At the r²SCAN+U+rVV10 level, BiCoGaO6 [P6_322] shows a formation energy of -1.16 eV per atom.
According to r²SCAN+U, Cu2TcO3 [C2/m] has a volume of 12.1 Å³ per atom.
At the r²SCAN+U level, CuO [C2/c] shows a density of 6.81 g/cm³ and an energy above competing phases of 78 meV/atom. Experiment gives CuO (monoclinic, C2/c) a density of 6.4 g/cm³ (298 K).
At the r2SCAN level, AlF3 [Fd-3m] shows a magnetic moment of 0.00 μB per atom.
At the r²SCAN+DMFT at 600 K with a fixed double counting, paramagnetic level, Co2Mo5N8 [P2/c] (double counting: fixed, bands: r2scan, kelvin: 600) shows a paramagnet's gap by DMFT of 0.0 eV, a paramagnet's largest lasting local moment along one axis by DMFT of 0.81 μB and a largest instantaneous local moment along one axis by DMFT of 1.75 μB.
According to r²SCAN+rVV10, YCF7 [P2_1] has a volume of 13.0 Å³ per atom.
According to r2SCAN, CuAgC [P3] has a volume of 12.9 Å³ per atom.
According to r²SCAN+rVV10, ZnGeSiO5 [P2_1] has a magnetic moment of 0.00 μB per atom.
According to r²SCANh, BaCrRuH6 [Cc] has a formation energy of -0.39 eV per atom.
According to HSE06, Rb6MgGe8 [Fmm2] has a volume of 34.9 Å³ per atom.
At the HSE06 fit to orders, Monte Carlo level, MnO [I-4m2] (transition: Néel) (remark: from a model that lacks a coupling along its rows) shows a Néel temperature by the fit to orders in HSE06 of 230 K. Measurements on MnO (Fm-3m) find a Néel temperature of 122 K (bulk).
According to r²SCAN+rVV10, Ba2GeTe2Se2 [Pnma] has a density of 5.28 g/cm³, an energy above competing phases of 41 meV/atom and a cohesive energy of 4.10 eV/atom.
At the r²SCAN+rVV10 level, AuMoTe4 [P2_1] (non-spin-polarized) shows a density of 8.00 g/cm³, a cohesive energy of 3.42 eV/atom and a states at Fermi level of 0.267 per eV per atom.
According to r2SCAN, In8C [R-3m] has a formation energy of 0.28 eV per atom.
According to r2SCAN, NiBe3O [P-4m2] (remark: the magnetic order is undecided) has a magnetic moment of 0.00 μB per atom.
At the r2SCAN level, Fe2ZnAl [I4/mmm] shows a density of 6.66 g/cm³, a cohesive energy of 3.73 eV/atom and a states at Fermi level of 0.495 per eV per atom.
According to r2SCAN, Fe5Co2Al7 [P4/mmm] has a density of 5.69 g/cm³, an energy above competing phases of 15 meV/atom, a cohesive energy of 4.45 eV/atom and a states at Fermi level of 0.22 per eV per atom.
According to r²SCAN+U, Co2As2O7 [P-31m] has a lead of parallel spins over the best other order of -5 meV per magnetic atom.
According to r2SCAN, MnPdGe [P-62m] has a density of 8.41 g/cm³, an energy above competing phases of -23 meV/atom, a cohesive energy of 4.14 eV/atom and a states at Fermi level of 0.41 per eV per atom.
According to r²SCAN+rVV10, LiSnBr3 [R3c] has a shear modulus of 6 GPa and a Young's modulus of 15 GPa.
At the r2SCAN level, Cr2Te3 [P-31c] shows a volume of 25.8 Å³ per atom. Experiment gives it a volume of 24.27 Å³/atom (diffraction).
At the r2SCAN level, V9Cr3Cu3Ga4SiC4 [R3] shows a volume of 11.5 Å³ per atom.
According to r²SCAN+DMFT at 600 K with a fixed double counting, AcCoNi4 [P-6m2] (double counting: fixed, bands: r2scan, kelvin: 600) has a magnetic ions' share of the states at the poorer edge of the gap by DMFT, taken as 0 if there is no gap or a wide band sets it of 0.00 %.
According to r2SCAN, a (112)-oriented surface of Fe2Co4GaSi [P4/mmm] has a surface energy of 2.37 J/m².
According to r²SCAN+rVV10, Zn3As2 [P4_2/nmc] (non-spin-polarized) has a volume of 20.0 Å³ per atom. As measured, Zn3As2 (P42/nmc) has a volume of 20.33 Å³/atom (diffraction).
At the r²SCAN+U level, Cu2NiWO5 [P-1] shows a volume of 11.8 Å³ per atom.
At the r2SCAN level, Mn3CuPo4 [P-42m] shows a volume of 30.5 Å³ per atom.
According to r²SCAN+U+rVV10, CrTiF8 [P-1] has a volume of 14.2 Å³ per atom.
At the r²SCAN+rVV10 level, NiFeAl2S5 [P2221] shows a magnetic moment of 0.01 μB per atom.
At the r²SCAN+U level, KCoPO4·H2O [Pc] shows a formation energy of -1.91 eV per atom.
At the r2SCAN level, Y4B [R-3m] shows a formation energy of 0.00 eV per atom.
According to r²SCAN+rVV10, SnSe7 [P1] has a formation energy of -0.13 eV per atom.